First-principles data

compound, space group, case, experiment, theory, remark, result
W5Mo2N7, P-6m2, at 4 GPa, -, r2SCAN meta-GGA, -, relative volume change -1.031 %
trigonal NaAu3Se2, P-3m1, -, -, PBEsol+D3(BJ), -, bulk elastic modulus 35 GPa
tetragonal LiNi2F6, P4_2nm, -, -, PBE+U, -, largest single-site spin moment (m_max) 2.340 Bohr magnetons
monoclinic ZrTi3Si4, Pm, "biaxial ε∥ = -2%, (001) plane", -, DFT (PBE), -, average volume per atom 15.3 Å^3/atom
wurtzite lithium fluoride, P6_3mc, P = 6 GPa, -, LAK, -, enthalpy relative to the rock-salt phase 77.41 meV per atom
WMoS4, -, "nanosheet, uniaxial ε = +2% along the shortest lattice translation", -, HSE06@PBE, -, EA 3.72 eV
beta-Ge3N4, P63/m, -, -, r2SCAN meta-GGA, -, calculated direct band gap 2.388 eV
trigonal TaSi2C3, P3m1, -, -, PET-MAD-S 1.6 (machine-learned potential), -, average volume per atom 11.6 Å^3/atom
rhombohedral InGaS3, R3c, "biaxial ε∥ = -1.5%, (0001) plane", unstrained InGaS3 (P61): band gap = 2.73 eV (imaging spectroscopic ellipsometry), PBE0, -, calculated direct band gap 2.197 eV
tetragonal CsNaSn2Cl6, P4/mmm, -, -, DFT (PBEsol), -, density 3.060 g cm⁻³; mean nearest-neighbor separation 2.949 Å; unit-cell edge length a 5.475 Å; unit cell dimension c 10.97 Å; mean distance between the sodium site and the 12 closest atoms 3.806 Å
beta-NbNO, -, -, -, rSCAN, doubtful: it includes the strain energy of another functional's geometry, E_form -2.05 eV per atom
tetragonal BaCaRuO4, I4mm, "biaxial ε∥ = -3%, (001) plane", -, AM05, -, electronic DOS in a window of about ±0.2 eV centered on the Fermi energy 0.416 states/eV per atom
tetrataenite (NiFe), -, P = 3 GPa, "Fe0.5Ni0.5 (alloy, Fm-3m) at ambient pressure: saturation moment per atom = 1.69 μB (experimental value quoted from Swartzendruber et al.)", r2SCAN meta-GGA, -, magnetization M 1.70 Bohr magnetons per atom
trigonal LiAgB2Si2, P-3m1, P = 3 GPa, -, PET-OMAD-S (machine-learned potential), -, average volume per atom 12.7 Å^3/atom
NbTi3Si4, Pm, -, -, PET-MAD-S 1.6 (machine-learned potential), -, E_form -0.78 eV per atom
ZrPCl, P3m1, +2.4% biaxial strain in the (0001) plane, -, r²SCAN+rVV10, -, average volume per atom 24.8 Å^3/atom